Calculated properties

With MACE-MPA-0 (machine-learned potential), we obtain for YAl3O6 [Pm] a ΔE_f of -3.2 eV per atom.
Calculations on PbSe (lead selenide) [F-43m, cubic] with PBEsol yield an atomic volume of 39 Å3/atom. As measured, PbSe (Fm-3m) has a volume of 28.67 Å³/atom (298 K, diffraction).
With LDA, we obtain for Pb4SSe3 [P4/mmm] (remark: doubtful: it includes the strain energy of another functional's geometry) a structural energy difference relative to the Pmm2 form of 0.03 meV atom⁻¹.
Calculations on Cd6MnO8 [Fm-3m] with r²SCAN yield a total magnetic moment per atom of 0.2 μB/atom.
With r²SCAN, we obtain for an isolated sheet of VWNbS₆ a theoretical VBM–CBM gap of 0.0 eV.
With LDA, we obtain for NiPtV₂Si₄ [Pm, monoclinic] a volumetric mass density of 7.147 g cm⁻³, a ⟨d_NN⟩ of 2.335 Å, a length of lattice vector a of 5.614 Å, a b-axis length of 3.317 Å, a lattice parameter c of 5.839 Å and an angle between the a and c axes of the conventional cell of 90.36 deg.
Calculations on ZrHfN [Pmn21] with RPBE yield a density of states within about 0.2 eV of the Fermi energy of 0.449 states/eV per atom.
With PBE, we obtain for GaB₂N₂P [P3m1, trigonal] a theoretical VBM–CBM gap of 0.7 eV.
With rSCAN, we obtain for Pt₂Co₃Fe₃ [Pmmm, orthorhombic] a density of states within about 0.2 eV of the Fermi energy of 0.701 states/eV per atom, a degree of spin polarisation around E_F of -61.47 % and a highest spin moment of any atom of 3.059 Bohr magnetons.
With PET-OMAD-S (machine-learned potential), we obtain for open-framework silicon (Si24) [Cmcm, orthorhombic] a transverse sound velocity v_t of the polycrystalline aggregate of 4.476 km/s and an elastic Debye temperature θ_D of 532.6 K. Measurements on Si (Fd-3m) find a transverse speed of sound of 5.35 km/s (298 K, isotropic average from elastic moduli). Measurements on Si (phase not stated) find a Debye temperature of 645 K (listed as high-temperature value).
With PBE, we obtain for AlScLa₂O₆ [P4/mmm, tetragonal] a hole conductivity effective mass (directional harmonic mean) of 0.759 m₀.
Calculations on PbMg₇Se₆Te₂ [Amm2, orthorhombic] (-2.4% axial strain in the [001] direction) with PBEsol (remark: doubtful) yield a CBM effective mass of 0.52 m₀.
With PBE, we obtain for Ge2Sb2Te5 [Cm] (-3% uniaxial strain along [001]) a strain energy per atom of 5.729 meV atom⁻¹ and an axial stress under uniaxial loading (tensile positive) of -1.947 GPa.
With PBE, we obtain for Y₄Sb₂Se₃ [P-43m, cubic] a ΔE_f of -1.0 eV per atom.
With WC, we obtain for CoMnNa₂As₂ [P-4m2, tetragonal] (+1.6% (110) biaxial strain) (remark: doubtful) a theoretical VBM–CBM gap of 0.0 eV.
Calculations on Hf4TiCN4 [R3m] (-4.5% biaxial strain in the (0001) plane) with PBEsol yield a perpendicular strain ε_⊥ along the (0001) normal of 3.627 %.
With PBEsol, we obtain for NbTaLi₂O₆ [R3, rhombohedral] (+1% (0001) biaxial strain) a hole conductivity effective mass (directional harmonic mean) of 2.101 m₀, a strain energy per atom of 1.139 meV atom⁻¹ and a direction-averaged in-plane stress σ_ip (positive for tension) of 2.196 GPa.
Calculations on ZnGeAs₂ (zinc germanium arsenide) [R3m, rhombohedral] with PBE yield a density of states within about 0.2 eV of the Fermi energy of 0.158 states/eV per atom and an average v_F of 4.669 10⁵ m/s.
With PBE, we obtain for NiPtMn₆ [P4/mmm, tetragonal] a theoretical VBM–CBM gap of 0.0 eV.
Calculations on Al4Se3S [P3m1] with LDA yield a CBM effective mass of 0.68 m₀.
Calculations on Cr₂TiGe₆ [C222, orthorhombic] (-1.5% (001) biaxial strain) with PBE yield a highest spin moment of any atom of 1.023 Bohr magnetons, a strain energy per atom of 6.096 meV atom⁻¹ and a direction-averaged in-plane stress σ_ip (positive for tension) of -4.268 GPa.
Calculations on Ti₂PbCaO₆ [P4/mmm, tetragonal] (constrained to the CaPbNb₂O₆ lattice) with PBEsol yield a ⟨d_NN⟩ of 2.154 Å and an average distance from the Ti site to its 6 nearest neighbors of 2.004 Å.
With r²SCAN, we obtain for Ga₂In₂SeTe₃ [Pmm2, orthorhombic] a length of lattice vector a of 4.197 Å, a b-axis length of 6.023 Å, a lattice parameter c of 8.446 Å, a volumetric mass density of 6.462 g cm⁻³, a ⟨d_NN⟩ of 2.916 Å and a minimum first-shell distance around Ga of 2.851 Å.
Calculations on Ni₃Co [R-3m, rhombohedral] (+1.5% (0001) biaxial strain) with EAM (force field) yield a strain energy per atom of 4.337 meV atom⁻¹ and a direction-averaged in-plane stress σ_ip (positive for tension) of 3.970 GPa.